Calculated properties

Formula	Space group	System	Method	Remark	Result	experiment
GeBi2Sb2Se7	P3m1	-	HSE06@PBE	doubtful: the step to a band edge, which was taken from another method's bands, may not hold here	computed minimum direct energy gap 0.328 eV	-
SnGeSb2Te5	Cm	-	PET-OMat-S (machine-learned potential)	-	cell volume per atom 33.5 Å³ per atom	-
InAl$_2$Sb$_3$	P1	+1.5% uniaxial deformation along [001]	r2SCAN	-	lattice parameter a 4.440 angstrom; lattice parameter b 7.828 angstrom; cell parameter along the c axis 11.78 angstrom; density 4.694 g/cc; nearest-neighbor distance averaged over all atoms 2.700 angstrom; shortest Sb nearest-neighbour distance 2.648 angstrom	-
MoFe	Cmmm	-	PBE+rVV10L	-	electronic density of states near the Fermi level (within about 0.4 eV) 0.843 states/eV per atom; maximum site-projected spin moment 2.075 Bohr magnetons	-
MnGa2O4	Fd-3m	-	PBEsol	-	lattice parameter a 8.434 angstrom; density 5.721 g/cc; nearest-neighbor distance averaged over all atoms 2.007 angstrom; shortest Mn nearest-neighbour distance 2.015 angstrom; longest Mn–neighbour distance in the first coordination sphere 2.015 angstrom	a = 8.435 Å (spinel, X-ray diffraction)
Sc4RuNi6Al6	Im-3m	-	PBE	-	lattice parameter a 7.972 angstrom	-
Ti3VSi2Ge2	Pmmm	at 12 GPa	r2SCAN	-	electronic density of states near the Fermi level (within about 0.2 eV) 0.552 states/eV per atom	-
Ti$_4$Co$_7$Ge$_6$	Im$\bar{3}$m	-	PBEsol	-	cell volume per atom 12.8 Å³ per atom	-
Ti3ReS8 (titanium rhenium sulfide)	#187	-	PBE+D3(BJ)	-	heat of formation -1.05 eV/atom	-
FePd$_2$Ni$_3$	P4mm	lattice parameters set to FeCo$_2$Ni$_3$ values	vdW-DF	-	magnetic moment 0.81 μB per atom	-
tetragonal argentic oxide	-	-	PBEsol	-	cell volume per atom 13.3 Å³ per atom	volume 13.31 Å³/atom (diffraction)
ordered W$_{0.5}$Mo$_{0.5}$N	P$\bar{3}$m1	under biaxial strain of +2% in the (10$\bar{1}$0) plane	revPBE	-	computed E$_g$ 0.00 eV	-
W$_3$Mn	R$\bar{3}$m	-	LDA	-	heat of formation 0.13 eV/atom	-
ordered CoSi$_{0.25}$Ge$_{0.75}$	R3	under biaxial strain of +2% in the (0001) plane	r2SCAN	-	computed E$_g$ 0.00 eV	-
Sn2CTe6	C222	-	PET-OMat-S (machine-learned potential)	-	cell volume per atom 45.2 Å³ per atom	-
CuSn2SbCl8	P4mm	-	rev-vdW-DF2	-	lattice parameter a 5.235 angstrom; cell parameter along the c axis 11.78 angstrom; density 3.633 g/cc; nearest-neighbor distance averaged over all atoms 2.595 angstrom	-
Co$_2$Rh	P$\bar{3}$m1	-	PBE	-	density 9.980 g/cc; nearest-neighbor distance averaged over all atoms 2.507 angstrom; lattice parameter a 2.606 angstrom; cell parameter along the c axis 6.245 angstrom; average of the 12 shortest interatomic distances from the Rh site 2.615 angstrom	-
Fe2PtPdNi4	Amm2	-0.5% uniaxial strain along [001]	PET-OMat-S (machine-learned potential)	-	cell volume per atom 12.4 Å³ per atom	-
Cd$_6$ZnS$_7$	I$\bar{4}$m2	-3% biaxial strain in (110), no Poisson relaxation	PBE	-	hole conductivity effective mass (directional harmonic mean) 0.336 mₑ	-
MnP-type platinum monosilicide	-	under biaxial strain of -2.25% in the (010) plane	r2SCAN	doubtful	E(ε) − E(0) 12.52 meV per atom	-
ordered ZnS$_{0.5}$Te$_{0.5}$	P3m1	-2.25% biaxial strain in (11$\bar{2}$0), no Poisson relaxation	PBEsol	doubtful: the gap is so narrow that the bands may be inverted	hole conductivity effective mass (directional harmonic mean) 0.244 mₑ	-
thortveitite-type scandium pyrosilicate	-	-	CHGNet 0.3.0 (machine-learned potential)	-	cell volume per atom 11.8 Å³ per atom	volume 11.47 Å³/atom (diffraction)
zinc-blende boron monophosphide	-	-	PBE+D3	doubtful	computed E$_g$ 1.23 eV	band gap 2.1 eV (indirect)
αII-oxovanadium(V) phosphate	-	-	PBEsol	-	density 3.354 g/cc; nearest-neighbor distance averaged over all atoms 1.551 angstrom; lattice parameter a 6.044 angstrom; cell parameter along the c axis 4.388 angstrom; minimum pair distance r$_{min}$ around V sites 1.588 angstrom	a = 6.02, c = 4.42 Å (single crystal, single-crystal diffraction)